fluorite-type PtGa2 (Fm-3m), +2% uniaxial strain along [001]
functional: PBEsol
lowest optical phonon at the zone centre (negative if imaginary): 163.9 cm⁻¹
resistivity from phonons at 300 K (in the basal plane): 11.68 μΩ cm
resistivity from phonons at 300 K (along c): 10.63 μΩ cm
electron-phonon coupling constant λ: 0.674
electrons' mean free path at 300 K: 7.633 nm
experimental value: unstrained PtGa2 (Fm-3m): resistivity 19.05 μΩ cm (single crystal, 293 K, four-probe)

RbNbSe3 (Cmc21), +2% biaxial strain in the (001) plane
functional: SOGGA11
remark: doubtful: it relaxed to a cell whose proportions differ from the given one's by over 8%
lowest optical phonon at the zone centre (negative if imaginary): 13.78 cm⁻¹

CuIn (P63/mmc), +1.5% uniaxial strain along [1-100]
functional: PBEsol
density of states within about 0.2 eV of the Fermi level: 0.437 states/eV per atom
mean Fermi velocity: 10.15 10⁵ m/s
energy relative to the unstrained cell: 0.286 meV/atom
uniaxial stress, positive in tension: 0.411 GPa

delafossite YCuO2 (R-3m), +1.5% shear strain between [11-20] and [1-100]
functional: r²SCAN
mean distance to the nearest neighbour: 1.931 Å
shortest distance from Cu to its first shell of neighbours: 1.817 Å
longest distance from Cu to its first shell of neighbours: 1.817 Å